Simulation summary

rev-vdW-DF2 predicts that Pb5GeO8 (space group No. 2) (+2% biaxial strain in the (001) plane, other dimensions held) has an energy relative to the unstrained cell of 5.153 meV/atom and a mean in-plane stress, positive in tension of 2.775 GPa.

PET-MAD-S 1.6+D3(BJ) (machine-learned potential) gives bismuth diselenide (BiSe2) (space group No. 12) (+1.5% biaxial strain in the (001) plane) a volume of 28.3 Å³/atom.

PET-OMat-S (machine-learned potential) predicts that Nb2ZnLaO7Cl (space group No. 123) has an elastic constant C44 of 28.19 GPa, a Poisson's ratio (Hill average) of 0.342, a longitudinal speed of sound in a polycrystal of 6.420 km/s, a transverse speed of sound in a polycrystal of 3.143 km/s and an elastic Debye temperature of 423.1 K.

HSE06 hybrid DFT gives Cr4BC (space group No. 97) a calculated band gap of 0.00 eV.

r2SCAN meta-GGA gives C2CdN2Se2 (space group P21/c) (remark: doubtful: it includes the strain energy of another functional's geometry) a formation energy of 0.19 eV/atom.

HSEsol gives carbon diselenide (CSe2) (space group No. 136) a mean electron effective mass of 1.20 m_e.

r2SCAN meta-GGA predicts that AuBa2O2I (space group No. 166) has an elastic constant C33 of 65.62 GPa, an elastic constant C44 of 12.26 GPa, a Poisson's ratio (Hill average) of 0.348, a longitudinal speed of sound in a polycrystal of 3.177 km/s, a transverse speed of sound in a polycrystal of 1.533 km/s and an elastic Debye temperature of 167.3 K.

GGA-PBEsol gives Pt4NiAl2Si3 (space group Amm2) a density of 11.84 g/cm³, a mean distance to the nearest neighbour of 2.529 Å, a lattice constant a of 2.951 Å, a lattice constant b of 4.197 Å, a lattice constant c of 22.13 Å and a mean distance from the Si site to its 12 nearest neighbours of 2.706 Å.

HSE06+D3 gives C2H8ClN (space group No. 12) a mean electron effective mass of 0.98 m_e.

GGA-PBEsol predicts that intermetallic Ca2Rh3Zn (space group No. 166) (-1% uniaxial strain along [0001]) has a density of states within about 0.2 eV of the Fermi level of 0.862 states/eV per atom, an energy relative to the unstrained cell of 0.890 meV/atom and a uniaxial stress, positive in tension of -1.679 GPa.

r2SCAN meta-GGA gives BaCdZn2 (space group R3m) a density of states within about 0.2 eV of the Fermi level of 0.703 states/eV per atom and a mean Fermi velocity of 4.378 10⁵ m/s.

r2SCAN0 predicts that Ge2SeTe (space group No. 8) (+1.5% biaxial strain in the (001) plane) has a calculated smallest direct gap of 1.696 eV.

r2SCAN meta-GGA gives wurtzite zinc sulfide (+3.6% shear strain between [1-100] and [11-20]) a hole mass (harmonic mean over directions) of 0.504 m_e, an energy relative to the unstrained cell of 2.649 meV/atom and a shear stress of 1.233 GPa. When unstrained ZnS (P63mc) is measured, the hole mass is 1.4 m_e (along c, top).

r2SCAN meta-GGA gives rhombohedral LaGaO3 (space group R-3c) (+1.8% shear strain between [0001] and [1-100]) a mean electron effective mass of 0.48 m_e.

rVV10 gives C6H8N2O2 (space group No. 14) (at 2 GPa) a volume of 7.7 Å³/atom. As measured, C6H8N2O2 (P21/c) at ambient pressure has a volume of 9.13 Å³/atom (100 K, diffraction).

GGA-PBEsol gives yttrium scandium oxide (Y6Sc2O) (space group No. 225) a density of states within about 0.2 eV of the Fermi level of 1.240 states/eV per atom, a shear modulus (Hill average) of 20.79 GPa, a Young's modulus (Hill average) of 55.27 GPa, an elastic constant C11 of 65.77 GPa, an elastic constant C12 of 48.01 GPa and an elastic constant C44 of 36.30 GPa.

PET-OMat-S+D3(BJ) (machine-learned potential) predicts that In2Ga5As7 (space group R3m) has a bulk modulus of 61 GPa.

GGA-PBEsol predicts that intermetallic TiMo3 (space group No. 225) (at 5 GPa) has a density of states within about 0.2 eV of the Fermi level of 0.754 states/eV per atom, a mean Fermi velocity of 5.980 10⁵ m/s, a shear modulus (Hill average) of 81.58 GPa, a Young's modulus (Hill average) of 221.3 GPa, an elastic constant C11 of 413.1 GPa and an elastic constant C12 of 178.8 GPa.

MS0 gives AlHf4CN4 (space group No. 107) (on the lattice of Hf4CrCN4) a density of states within about 0.2 eV of the Fermi level of 0.194 states/eV per atom.

PET-MAD-S 1.6+D3(BJ) (machine-learned potential) predicts that zirconium pentatelluride (ZrTe5) (space group No. 63) (+1.5% uniaxial strain along [001]) has a volume of 33.6 Å³/atom.

r2SCAN meta-GGA predicts that intermetallic Mg2ZnAl (space group No. 38) has a density of states within about 0.2 eV of the Fermi level of 0.352 states/eV per atom, a mean Fermi velocity of 9.581 10⁵ m/s and an energy relative to the P63/mmc structure of -67.91 meV/atom.

GGA-PBEsol gives tantalum molybdenum carbide (Ta4Mo2C3) (space group No. 156) a density of states within about 0.2 eV of the Fermi level of 0.347 states/eV per atom.

HSE06 hybrid DFT gives TaNbTe8 (space group P422) a calculated band gap of 0.00 eV.

r2SCAN meta-GGA predicts that yttrium tin telluride (Y2SnTe4) (space group No. 1) (P1 order) has a hole mass (harmonic mean over directions) of 0.834 m_e and an energy relative to the C2/m order of 0.217 meV/atom.